{"formula": "Ca2CuIO2", "sg": "R-3m, no. 166", "xc": "GGA-PBEsol", "mh* (harmonic average over directions) [m_0]": 0.583, "Hill shear modulus [GPa]": 25.29, "VRH-averaged elastic modulus E [GPa]": 66.36, "C11 [GPa]": 101.9, "C12 [GPa]": 44.76}
{"formula": "titanium orthosilicate", "sg": "I41/a, no. 88", "xc": "r2SCAN+D3(BJ)", "atomic volume [Å^3/atom]": 8.8}
{"formula": "B1 calcium telluride", "case": "at a pressure of 1.5 GPa", "xc": "GGA-PBEsol", "average electronic part of the relative permittivity": 7.027, "static refractive index n(0) averaged over directions": 2.651, "extraordinary minus ordinary refractive index": 0.000}
{"formula": "AlAs2B3P2", "sg": "P3m1, no. 156", "xc": "GFN1-xTB (tight binding)", "calculated energy band gap [eV]": 0.16}
{"formula": "Cu4YZn2", "sg": "I4/mmm, no. 139", "xc": "HSE", "density of states within about 0.2 eV of the Fermi energy [states/eV per atom]": 0.398, "Hill shear modulus [GPa]": 35.21, "VRH-averaged elastic modulus E [GPa]": 94.12, "C11 [GPa]": 147.0, "C12 [GPa]": 86.91, "C13 [GPa]": 54.01}
{"formula": "SrGe2Te3", "sg": "P-3m1", "xc": "MS0", "remark": "doubtful", "mh* (harmonic average over directions) [m_0]": 0.270}
{"formula": "CuMgP", "sg": "P63mc, no. 186", "xc": "r²SCAN", "frequency of the lowest Γ-point optical mode (negative values denote imaginary frequencies) [cm⁻¹]": 114.7, "lattice thermal conductivity (κxx + κyy + κzz)/3 at 300 K [W/m-K]": 2.034, "lattice thermal conductivity κ⊥ (normal to c) at 300 K [W/m-K]": 1.935, "c-axis lattice thermal conductivity at 300 K [W/m-K]": 2.233, "average lattice thermal conductivity of the isotopically pure crystal at 300 K [W/m-K]": 2.043, "experiment": "CuMgP (Pnma): thermal conductivity = 2.5 W/(m K) (polycrystal, 340 K, less the electrons' part, total conductivity less Wiedemann-Franz part)"}
{"formula": "tetracyanoethylene", "sg": "P21/c, no. 14", "xc": "PET-OMat-S+D3(BJ) (machine-learned potential)", "atomic volume [Å^3/atom]": 15.7}
{"formula": "CsCl-type magnesium oxide", "xc": "HSE", "calculated energy band gap [eV]": 4.26, "experiment": "MgO (Fm-3m): band gap = 7.8 eV (direct)"}
{"formula": "Ca2CuGaRh", "sg": "Imm2, no. 44", "xc": "OFR2", "calculated energy band gap [eV]": 0.00}
{"formula": "Au8CoCu", "sg": "Cmmm, no. 65", "xc": "HSE", "remark": "not the ground state", "net magnetization [Bohr magnetons per atom]": 0.26}
{"formula": "cubic inverse perovskite OSiSr3", "xc": "BEEF-vdW", "isotropic aggregate VP [km s⁻¹]": 4.997, "vt (polycrystal) [km s⁻¹]": 3.133, "Debye temperature (elastic) [K]": 346.2}
{"formula": "AsGaMg2N4", "sg": "Pmn21, no. 31", "xc": "r²SCAN", "low-frequency dielectric constant": 8.7}
{"formula": "AgNiTe", "sg": "F-43m, no. 216", "xc": "r2SCAN+rVV10", "atomic volume [Å^3/atom]": 18.6}
{"formula": "Cs2HfCl6", "sg": "Fm-3m", "xc": "r²SCAN", "remark": "without LO-TO splitting", "highest-frequency Γ mode without LO–TO splitting [cm⁻¹]": 329}
{"formula": "AgGaSeTe", "sg": "I212121, no. 24", "xc": "WC", "atomic volume [Å^3/atom]": 27.6}